At the r2SCAN+U level, FeLi3O4 [Cmmm, #65] shows a largest local moment of 2.53 μB, a μ_0M_s of 0.00 T, a Fermi-level spin polarization magnitude of 0.0 % and a lowest energy among non-FM spin configurations, referenced to FM of -5 meV per magnetic atom.

At the r²SCAN level, GdLiOSe [R-3m, #166] shows a largest local moment of 6.85 μB, a μ_0M_s of 0.00 T and a lowest energy among non-FM spin configurations, referenced to FM of -4 meV per magnetic atom.

According to r²SCAN, SnPt2Y2Lu3 [I-42m, #121] has a largest local moment of 0.04 μB, a μ_0M_s of 0.02 T and a Fermi-level spin polarization magnitude of 15 %.

According to GGA-PBE, ZrLaAs [P4/nmm, #129] has a largest local moment of 0.16 μB, a μ_0M_s of 0.06 T, a Fermi-level spin polarization magnitude of 1 % and a lowest energy among non-FM spin configurations, referenced to FM of 4 meV per magnetic atom.

At the GGA-PBE level, PdGdCa [P-62m, #189] shows a largest local moment of 7.11 μB, a μ_0M_s of 1.10 T, a Fermi-level spin polarization magnitude of 15 % and a lowest energy among non-FM spin configurations, referenced to FM of 3 meV per magnetic atom.

According to r²SCAN, GaY3PI [P3m1, #156] (remark: the magnetic order is undecided) has a largest local moment of 0.07 μB, a μ_0M_s of 0.02 T and a Fermi-level spin polarization magnitude of 39 %.

At the r²SCAN level, Cs6Gd4O9 [P-3] shows a largest local moment of 6.86 μB, a μ_0M_s of 0.00 T and a lowest energy among non-FM spin configurations, referenced to FM of -4 meV per magnetic atom.

At the r²SCAN level, BaAuGe [P63/mmc] (remark: the magnetic order is undecided) shows a largest local moment of 0.04 μB, a μ_0M_s of 0.02 T and a Fermi-level spin polarization magnitude of 18 %.

According to r²SCAN, SnNiCe [Pnma, #62] (remark: the magnetic order is undecided) has a largest local moment of 0.87 μB, a μ_0M_s of 0.00 T, a Fermi-level spin polarization magnitude of 0.0 % and a lowest energy among non-FM spin configurations, referenced to FM of -1 meV per magnetic atom.

When NpP (Fm-3m) is measured, the ordered moment is 2.2 μB (for Np). At the r²SCAN level, NpP [Fm-3m] shows a largest local moment of 3.52 μB, a μ_0M_s of 0.95 T, a Fermi-level spin polarization magnitude of 48 % and a lowest energy among non-FM spin configurations, referenced to FM of 34 meV per magnetic atom.

At the r²SCAN level, Os2CeSi2 [I4/mmm, #139] shows a largest local moment of 0.80 μB, a μ_0M_s of 0.13 T, a Fermi-level spin polarization magnitude of 41 % and a lowest energy among non-FM spin configurations, referenced to FM of 18 meV per magnetic atom.

At the r²SCAN level, Co2UGe2 [I4/mmm, #139] shows a largest local moment of 2.30 μB, a μ_0M_s of 0.04 T, a Fermi-level spin polarization magnitude of 11 % and a lowest energy among non-FM spin configurations, referenced to FM of -69 meV per magnetic atom.